Calculated properties

Task: estimate the HSEsol result for orthorhombic AlLu2Si2 (Immm, No. 71) (keeping the Hf2AlSi2 lattice).
Answer: calculated band-gap energy 0.0 eV

Task: estimate the LDA result for tetragonal PtRh2Ru (I-4m2, No. 119).
Answer: DOS near EF (about ±0.2 eV) 1.220 states/eV per atom and mean carrier speed at the Fermi energy 4.366 10⁵ m/s

Q: What does HSE06 give for cubic H6IrKSr (F-43m, No. 216)?
A: The calculated band-gap energy is 4.6 eV.

Task: estimate the SevenNet-0 (machine-learned potential) result for cubic lanthanum nitride (I-43m, No. 217).
Answer: atomic volume 28 Å³/atom
In experiments on LaN (Fm-3m), the volume is 18.30 Å³/atom (diffraction).

Task: estimate the PBEsol result for tetragonal AlCo3Ti2 (P4/mmm, No. 123).
Answer: atomic volume 12 Å³/atom

Task: estimate the PET-MAD-S 1.6 (machine-learned potential) result for WInO4 (Cmmm) (+1% biaxial strain in the (001) plane).
Answer: atomic volume 12 Å³/atom

Task: estimate the r2SCAN result for orthorhombic IrRh2Zn (Cmmm, No. 65).
Answer: incompressibility 259 GPa

Q: What does PET-MAD-S 1.6 (machine-learned potential) give for cubic HgNi (Pm-3m, No. 221) (-1.5% isotropic strain within the (001) plane)?
A: The minimum optical phonon frequency ω_min at the Γ point (imaginary modes negative) is 172.2 cm⁻¹.

Q: What does PET-MAD-S 1.6+D3(BJ) (machine-learned potential) give for LiYCl4 (C2/m) (remark: without LO-TO splitting)?
A: The ω_max(Γ) is 311 cm⁻¹.

Q: What does PBE0 give for monoclinic BiFeTe (P21/c, No. 14)?
A: The atomic volume is 21 Å³/atom.

Q: What does PBEsol give for rhombohedral Mg2O8Sb2Sr (R-3, No. 148) (remark: without LO-TO splitting)?
A: The ω_max(Γ) is 768 cm⁻¹.

Task: estimate the PBEsol result for tetragonal MoPtW2 (P4/mmm, No. 123).
Answer: Debye temperature ΘD from the average sound velocity 361.4 K